{"formula": "Cr1 V4 W1", "sg": "P4/mmm, No. 123", "xc": "BLYP", "DOS near EF (about ±0.2 eV) [states/eV per atom]": 1.265}
{"formula": "C2 Cd1 Ni1 O6", "sg": "R-3, No. 148", "case": "ε_biax = +2% in the (0001) plane, all other strains zero", "xc": "HSE06", "minimum optical phonon frequency ω_min at the Γ point (imaginary modes negative) [1/cm]": 128.2}
{"formula": "ordered RuAl₀.₅Ga₀.₅", "sg": "P4/mmm, No. 123", "xc": "HSE06", "cell volume per atom [Å³/atom]": 13.3}
{"formula": "ordered AlP₀.₄As₀.₆", "sg": "C2, No. 5", "xc": "SevenNet-0 (machine-learned potential)", "cell volume per atom [Å³/atom]": 22.4}
{"formula": "Sc2GeTe", "sg": "P63/mmc", "xc": "r2SCAN", "remark": "doubtful", "e-ph resistivity at 300 K (I ∥ ab) [uOhm cm]": 26.20, "ρph(300 K) along c [uOhm cm]": 40.66, "λep": 0.105, "mean free path le of conduction electrons at 300 K [nm]": 20.95}
{"formula": "Cu4 Ir1 Rh1", "sg": "P4/mmm, No. 123", "xc": "PBEsol+DMFT", "computed bandgap energy [eV]": 0.00}
{"formula": "SrO2", "sg": "C2/c", "case": "-2.25% biaxial strain in the (001) plane", "expt.": "unstrained SrO2 (tetragonal, I4/mmm): density 4.78 g/cm³ (298 K)", "xc": "r2SCAN", "unit-cell parameter a [Å]": 7.091, "lattice constant b [Å]": 3.736, "length of lattice vector c [Å]": 7.550, "ρ_calc [g cm⁻³]": 4.507, "average nearest-neighbour interatomic distance [Å]": 1.835, "shortest O–neighbor distance in the first coordination shell [Å]": 1.497}
{"formula": "La1 Lu1 O8 V2", "sg": "I-4m2, No. 119", "xc": "PBEsol", "remark": "without LO-TO splitting", "highest phonon wavenumber at q = 0 (without LO–TO splitting) [1/cm]": 899}
{"formula": "Al2 Ca3 S6", "sg": "R3, No. 146", "xc": "PBEsol", "minimum optical phonon frequency ω_min at the Γ point (imaginary modes negative) [1/cm]": 51.83, "one-third of the trace of the high-frequency dielectric tensor": 4.675, "direction-averaged n(0)": 2.162, "optical anisotropy Δn (ne − no)": -0.027}
{"formula": "Cs2 Pd2 Pt1 Se4", "sg": "Fmmm, No. 69", "case": "ε_biax = +1.5% in the (010) plane, all other strains zero", "xc": "r2SCAN", "remark": "without LO-TO splitting", "highest phonon wavenumber at q = 0 (without LO–TO splitting) [1/cm]": 233}
{"formula": "F4 O2 Os1 Rb2", "sg": "C2/m, No. 12", "xc": "LDA", "formation enthalpy [eV/atom]": -2.41}
{"formula": "Ba1 Co1 P2 Pt1", "sg": "I-4m2, No. 119", "xc": "HSE06", "formation enthalpy [eV/atom]": -0.86}
{"formula": "O2 Rb1 Sc1", "sg": "R-3m, No. 166", "expt.": "O2 Rb1 Sc1 (P63/mmc): volume 14.63 Å³/atom (diffraction)", "xc": "PET-OMAD-S (machine-learned potential)", "cell volume per atom [Å³/atom]": 14.4}
{"formula": "As1 Au1 Cs2", "sg": "Cmcm, No. 63", "xc": "PET-OMAD-S+D3(BJ) (machine-learned potential)", "remark": "doubtful: it relaxed to a cell whose proportions differ from the given one's by over 8%", "formation enthalpy [eV/atom]": -0.49}
{"formula": "Co1 Mn1", "sg": "Pm-3m, No. 221", "xc": "vdW-DF", "DOS near EF (about ±0.2 eV) [states/eV per atom]": 0.888, "⟨vF⟩ [10⁵ m/s]": 3.186, "DOS spin polarization near EF [%]": 83.41, "largest local spin magnetic moment μ_spin [μB]": 2.961}
{"formula": "N1 Y3 Zn1", "sg": "Pm-3m, No. 221", "xc": "HSE06", "minimum optical phonon frequency ω_min at the Γ point (imaginary modes negative) [1/cm]": 96.05}